First-principles data

formula & symmetry & lab value & theory & remark & result \\
\hline
Ba3P3O10Cl & Pca21 & a = 14.277, b = 5.597, c = 14.159 Å (293 K, diffraction, on the paper's own axes) & LAK & - & length of lattice vector a 14.319 Å; unit-cell edge length b 5.636 Å; c 14.220 Å \\
CdCl2-type CoCl2 & R-3m & a = 3.544 Å (CdCl2 type) & PBE0 & - & length of lattice vector a 3.581 Å; c 19.801 Å \\
CaAlSiN3 & Cc & - & r2SCAN0 & - & length of lattice vector a 9.810 Å; unit-cell edge length b 5.623 Å; c 5.017 Å; angle β between lattice vectors a and c 90.13 deg \\
cubic CoS$_2$ & Pa$\bar{3}$, no. 205 & a = 5.535 Å & GGA-PBE & - & length of lattice vector a 5.507 Å \\
trigonal RbFeMo$_2$O$_8$ & P$\bar{3}$m1, no. 164 & a = 5.69, c = 7.48 Å & HSE & - & length of lattice vector a 5.695 Å; c 7.702 Å \\
2-MnP$_4$ & - & a = 5.861, b = 5.104, c = 5.836 Å (diffraction, on the paper's own axes) & GGA-PBE & - & length of lattice vector a 5.112 Å; unit-cell edge length b 5.837 Å; c 5.870 Å; α 107.33 deg; angle β between lattice vectors a and c 115.83 deg; interaxial angle gamma 93.75 deg \\
orthorhombic SrSn$_2$Se$_4$ & Fdd2, no. 43 & a = 21.892, b = 21.893, c = 13.547 Å (293 K, diffraction, on the paper's own axes) & GGA-PBEsol & it relaxed far from the starting structure & length of lattice vector a 20.851 Å; unit-cell edge length b 21.068 Å; c 14.761 Å \\
IrSn2 & Fm-3m & a = 6.34 Å (cF12) & revPBE & - & length of lattice vector a 6.465 Å \\
cubic Y$_3$Fe$_5$O$_{12}$ & Ia$\bar{3}$d, no. 230 & a = 12.38 Å (garnet, undoped) & PBE+D3 & - & length of lattice vector a 12.343 Å \\
Ba2In2Se5 & Pbca & a = 12.225, b = 13.657, c = 13.182 Å (diffraction, on the paper's own axes) & GGA-PBEsol & - & length of lattice vector a 12.217 Å; unit-cell edge length b 13.531 Å; c 13.102 Å \\
monoclinic CoP$_2$ & P2$_1$/c, no. 14 & a = 5.55, b = 5.54, c = 5.61 Å (powder, on the paper's own axes) & MS2 & - & length of lattice vector a 5.522 Å; unit-cell edge length b 5.541 Å; c 5.587 Å; angle β between lattice vectors a and c 114.99 deg \\
1T-PtS$_2$ & - & a = 3.543, c = 5.039 Å (diffraction) & r2SCAN+D4 & - & length of lattice vector a 3.551 Å; c 5.202 Å \\
β-SeCl$_4$ & - & - & DFT-LDA & - & length of lattice vector a 15.760 Å; unit-cell edge length b 9.648 Å; c 14.186 Å; angle β between lattice vectors a and c 116.79 deg \\
C15 GdIr$_2$ & - & a = 7.55 Å (C15 Cu2Mg type) & HSE06+D3 & - & length of lattice vector a 7.448 Å \\
orthorhombic KV$_4$O$_{10}$ & Cmcm, no. 63 & a = 3.678, b = 11.612, c = 18.633 Å (diffraction, on the paper's own axes) & r2SCANh & - & length of lattice vector a 3.631 Å; unit-cell edge length b 11.458 Å; c 18.954 Å \\
HfMo2 & Fd-3m & a = 7.56 Å (C15 Cu2Mg type) & BEEF-vdW & - & length of lattice vector a 7.576 Å \\
tetragonal Pb$_3$O$_4$ & - & a = 8.815, c = 6.565 Å (minium) & PBE0 & - & length of lattice vector a 8.939 Å; c 6.605 Å \\
trigonal CaMg$_2$Bi$_2$ & P$\bar{3}$m1, no. 164 & a = 4.73, c = 7.68 Å (diffraction) & vdW-DF2 & - & length of lattice vector a 4.863 Å; c 7.919 Å \\
Tl2SeO4 & Pnma & a = 7.927, b = 6.086, c = 10.934 Å (291 K, diffraction, on the paper's own axes) & r2SCAN+D3 & D3 may have made this false & length of lattice vector a 7.947 Å; unit-cell edge length b 5.955 Å; c 10.985 Å \\
pyrophanite (MnTiO$_3$) & - & a = 5.137 Å (ilmenite, 298 K) & LAK & - & length of lattice vector a 5.159 Å; c 14.367 Å \\
tephroite (Mn$_2$SiO$_4$) & - & a = 10.599, b = 6.253, c = 4.901 Å (neutron powder diffraction, on the paper's own axes) & BEEF-vdW & - & length of lattice vector a 10.757 Å; unit-cell edge length b 6.302 Å; c 4.967 Å \\
tetragonal Tl$_2$CdSnSe$_4$ & I$\bar{4}$2m, no. 121 & a = 8.049, c = 6.857 Å (polycrystal, powder X-ray diffraction) & revPBE & - & length of lattice vector a 8.459 Å; c 7.096 Å \\
tetragonal Na$_2$ZnGe$_2$Se$_6$ & I4/mcm, no. 140 & a = 7.757, c = 18.734 Å (293 K, diffraction) & vdW-DF3-opt2 & - & length of lattice vector a 7.746 Å; c 18.817 Å \\
alpha-Mg$_2$SiO$_4$ & - & a = 10.213, b = 5.985, c = 4.752 Å (295 K, diffraction, on the paper's own axes) & optB86b-vdW & - & length of lattice vector a 10.228 Å; unit-cell edge length b 6.002 Å; c 4.781 Å \\
tetragonal LaAuSb$_2$ & P4/nmm, no. 129 & a = 4.436, c = 10.432 Å (diffraction) & PBE+D3 & - & length of lattice vector a 4.436 Å; c 10.306 Å \\
bytízite (Cu$_3$SbSe$_3$) & - & a = 7.987, b = 10.614, c = 6.837 Å (diffraction, on the paper's own axes) & r2SCAN+D3 & - & length of lattice vector a 7.961 Å; unit-cell edge length b 10.552 Å; c 6.731 Å \\
L12 LaPd$_3$ & Pm$\bar{3}$m, no. 221 & a = 4.234 Å (diffraction) & BEEF-vdW & - & length of lattice vector a 4.273 Å \\
hexagonal TbInO$_3$ & P6$_3$cm, no. 185 & a = 6.319, c = 12.295 Å (hexagonal YMnO3 type) & BEEF-vdW & - & length of lattice vector a 6.397 Å; c 12.433 Å \\
cubic Laves phase HoIr$_2$ & - & a = 7.503 Å (diffraction) & revPBE+D3 & - & length of lattice vector a 7.465 Å \\
monoclinic KClO$_3$ & P2$_1$/m, no. 11 & a = 4.657, b = 5.591, c = 7.099 Å (single crystal, single-crystal X-ray diffraction, on the paper's own axes) & RPBE & - & length of lattice vector a 4.939 Å; unit-cell edge length b 5.920 Å; c 7.841 Å; angle β between lattice vectors a and c 111.91 deg \\
ErAu & Pm-3m & a = 3.527 Å (diffraction) & optB88-vdW & - & length of lattice vector a 3.552 Å \\
Tl6SeI4 & P4/mnc & a = 9.18, c = 9.68 Å & revTPSS & - & length of lattice vector a 9.215 Å; c 9.779 Å \\